As measured, In6S7 (P21/m) has a volume of 22.86 Å³/atom (diffraction).
Task: estimate the r2SCAN result for hexaindium heptasulfide (In6S7) [P2_1/m, No. 11].
Answer: volume 23 Å³/atom

Task: estimate the B3LYP result for chalcopyrite ZnSiP2 [I-42d].
Answer: volume 20 Å³/atom

In the lab, FeNi3 (Pm-3m) shows a volume of 11.14 Å³/atom (diffraction).
Q: What does OFR2 give for awaruite (FeNi3)?
A: The volume is 11 Å³/atom.

Experiment gives Cs3Cu2I5 (Pnma) a volume of 42.57 Å³/atom (diffraction).
Q: What does PBEsol give for cesium copper iodide (Cs3Cu2I5) [Pnma, No. 62]?
A: The volume is 41 Å³/atom.

Task: estimate the vdW-DF-cx result for filled skutterudite CeFe4P12.
Answer: volume 14 Å³/atom

In experiments on RbAuCl4 (C2/c), the volume is 29.33 Å³/atom (diffraction).
Task: estimate the revPBE result for rubidium tetrachloroaurate(III) (RbAuCl4) [C2/c, No. 15].
Answer: volume 38 Å³/atom

Measurements on Au (Fm-3m) find a volume of 16.96 Å³/atom (diffraction).
Q: What does HSEsol give for fcc gold?
A: The volume is 17 Å³/atom.

In experiments on Ba2ZnSi2O7 (C2/c), the volume is 14.81 Å³/atom (293 K, diffraction).
Task: estimate the r2SCAN result for Ba2ZnSi2O7 [C2/c].
Answer: volume 15 Å³/atom

As measured, Gd5Si3 (P63/mcm) has a volume of 25.19 Å³/atom (diffraction).
Q: What does PBEsol give for Gd5Si3 [P63/mcm]?
A: The volume is 24 Å³/atom.

Experimentally, K2Hg(CN)4 (Fd-3m) has a volume of 23.61 Å³/atom (diffraction).
Q: What does PBE+D3 give for spinel-type mercuric potassium cyanide?
A: The volume is 24 Å³/atom.

In experiments on GdVO4 (I41/amd), the volume is 13.63 Å³/atom (diffraction).
Task: estimate the PBE+D3 result for zircon gadolinium orthovanadate.
Answer: volume 14 Å³/atom

Measurements on KCoF3 (Pm-3m) find a volume of 13.49 Å³/atom (diffraction).
Task: estimate the HSE06 result for cubic potassium cobalt trifluoride.
Answer: volume 14 Å³/atom